DFT results

AlCuCo in F-43m by GGA-PBEsol -> incompressibility 142 GPa
HgZnTe2 in R3m by PBE+D3(BJ) -> incompressibility 44 GPa
TiC in Fm-3m, on the lattice of HfC by AM05 -> incompressibility 101 GPa; vs observed: unstrained TiC (NaCl structure, Fm-3m): bulk modulus 242 GPa (from elastic constants)
Pt<sub>3</sub>HfTe<sub>8</sub> in C2/m by r2SCAN+rVV10 (remark: doubtful: it relaxed to a cell whose proportions differ from the given one's by over 8%) -> incompressibility 31 GPa
RuPbO<sub>3</sub> in Pm-3m by r²SCAN -> incompressibility 187 GPa; vs observed: RuPbO3 (orthorhombic perovskite Pbnm, Pnma): bulk modulus 189.8 GPa (powder, 300 K, synchrotron XRD in diamond anvil cell)
LuPtIn2 in P4/mmm by PET-OMat-S (machine-learned potential) -> incompressibility 87 GPa
PbCd2SSe2 in P-3m1 by WC -> incompressibility 70 GPa
BeSe in Fm-3m by GGA-PBEsol -> incompressibility 94 GPa; vs observed: BeSe (zinc blende (B3), F-43m): bulk modulus 92.2 GPa (powder, 300 K)
InN in F-43m by DFT-LDA -> incompressibility 147 GPa; vs observed: InN (wurtzite, P63mc): bulk modulus 139 GPa (X-ray)
CuPtZr<sub>2</sub> in P4/mmm by SevenNet-l3i5 (machine-learned potential) -> incompressibility 131 GPa
4H-Ge in P63/mmc, started as P63/mmc by PET-MAD-S 1.6 (machine-learned potential) -> incompressibility 60 GPa; vs observed: Ge (diamond, Fd-3m): bulk modulus 75 GPa (single crystal, adiabatic)
geikielite (TiMgO<sub>3</sub>) by MACE-MPA-0 (machine-learned potential) -> incompressibility 161 GPa; vs observed: bulk modulus 161 GPa (single crystal, high-pressure single-crystal X-ray diffraction)
Sc3In2N5 in R-3m by PET-MAD-S 1.6 (machine-learned potential) -> incompressibility 194 GPa
SnSi<sub>3</sub>C<sub>4</sub> in P3m1 by PET-OMat-S+D3(BJ) (machine-learned potential) -> incompressibility 182 GPa
Be<sub>5</sub>S<sub>4</sub>Te in I-4m2 by PET-MAD-S 1.6 (machine-learned potential) -> incompressibility 87 GPa
Hg<sub>4</sub>Te<sub>3</sub>Se in P-43m by PET-OMat-S+D3(BJ) (machine-learned potential) -> incompressibility 40 GPa
α-Sn by GGA-PBE -> incompressibility 34 GPa; vs observed: bulk modulus 42.5 GPa (semiconducting form)
rock-salt CdO by SevenNet-l3i5 (machine-learned potential) -> incompressibility 127 GPa; vs observed: bulk modulus 148 GPa (monteponite, 298 K, isothermal, K' fixed at 4)
Ni<sub>3</sub>PdSi<sub>4</sub> in Pm by GFN1-xTB (tight binding) (remark: doubtful: it relaxed to a cell whose proportions differ from the given one's by over 8%) -> incompressibility 102 GPa
cubic perovskite CrBaO<sub>3</sub> by r²SCAN (remark: not the ground state) -> incompressibility 180 GPa
δ-HfN by AM05 -> incompressibility 293 GPa; vs observed: bulk modulus 306 GPa (rock salt)
YLaSi2O7 in C2 by SevenNet-0 (machine-learned potential) -> incompressibility 122 GPa
Ti<sub>2</sub>La<sub>2</sub>O<sub>5</sub>S in P4/mmm by MACE-MPA-0 (machine-learned potential) -> incompressibility 142 GPa
SnPbSe<sub>2</sub> in R-3m, on the lattice of PbSnS2 by PET-OMat-S (machine-learned potential) -> incompressibility 76 GPa
Ni<sub>3</sub>MgO<sub>4</sub> in R-3m by PET-OMat-S (machine-learned potential) -> incompressibility 169 GPa
GeSnO<sub>4</sub> in Cmmm by rigid-ion Morse (force field) -> incompressibility 247 GPa
Mo<sub>3</sub>ZrN<sub>4</sub> in P2/m by MACE-MPA-0 (machine-learned potential) -> incompressibility 339 GPa
Ta<sub>5</sub>ZrC<sub>6</sub> in P-3m1 by PET-OMAD-S (machine-learned potential) -> incompressibility 290 GPa
PbMgLi<sub>4</sub>O<sub>4</sub> in C2/m by MACE-MPA-0 (machine-learned potential) -> incompressibility 72 GPa
Li4AgF5 in C2/m by GGA-PBEsol -> incompressibility 57 GPa
rutile GeO<sub>2</sub>, at 5 GPa by r²SCAN -> incompressibility 279 GPa; vs observed: GeO2 (argutite, P42/mnm) at ambient pressure: bulk modulus 258 GPa (isothermal)
Al<sub>3</sub>N<sub>2</sub>P in P3m1 by GGA-PBEsol -> incompressibility 131 GPa